optB88-vdW run on 1T-hafnium(IV) sulfide, shear strain of +1.12% between the [11̄00] and [112̄0] directions (remark: without LO-TO splitting) finished: ω_max(Γ) = 327 1/cm [measured: unstrained HfS2 (P-3m1): highest zone-centre phonon = 338 cm⁻¹ (Raman at room temperature)]
PBEsol run on CdMg₃SSe₃ (#160) (remark: without LO-TO splitting) finished: ω_max(Γ) = 315 1/cm